First-principles data

SnGeO2 in Cmc21 by HSE06@PBE -> computed min. direct gap 2.906 eV
tetragonal ZrSe2 in I41/amd by DFT-HSE06 -> computed min. direct gap 0.887 eV; vs experiment: ZrSe2 (P-3m1): smallest direct gap = 1.61 eV
trigonal HfSn3S8 in P-3m1, using the HfSn3Se8 cell parameters by rev-vdW-DF2 -> computed min. direct gap 0.161 eV
argutite (GeO2), at 6 gigapascals by DFT-PBEsol -> computed min. direct gap 1.863 eV; vs experiment: GeO2 (rutile, P42/mnm) at ambient pressure: band gap = 4.6 eV
beta-InSe in P63/mmc by GW (G0W0 from PBEsol) -> computed min. direct gap 0.960 eV; vs experiment: band gap = 1.34 eV (as the energy of the lowest free exciton, at 17 K, by optical absorption, on a single crystal)
TiPt2S2Se4, atomically thin sheet, uniaxial strain ε_xx = +2%, x ∥ shortest lattice vector by DFT-HSE06 -> computed min. direct gap 1.627 eV
tetragonal CdPbO2 in P4mm by DFT (LDA) -> computed min. direct gap 1.491 eV
orthorhombic In2B3N5 in Fmm2, at 0.5 gigapascals by DFT-PBE -> computed min. direct gap 2.489 eV
rhombohedral ZnHgSSe in R3m, using the CdHgSSe cell parameters by DFT-HSE06 -> computed min. direct gap 0.942 eV
monoclinic ordered Ta1.5Nb0.5O5 in Pm, [100]–[010] shear strain: +3% by DFT-PBE -> computed min. direct gap 2.771 eV
CaIrO3-type Ga2O3 by WC -> computed min. direct gap 1.232 eV; vs experiment: Ga2O3 (β, C2/m): smallest direct gap = 4.9 eV (ARPES)
tetragonal HfO2 in P42/nmc, [001]–[100] shear strain: +1.5% by HSE06@PBE -> computed min. direct gap 6.594 eV; vs experiment: unstrained HfO2 (phase not stated): smallest direct gap = 5.9 eV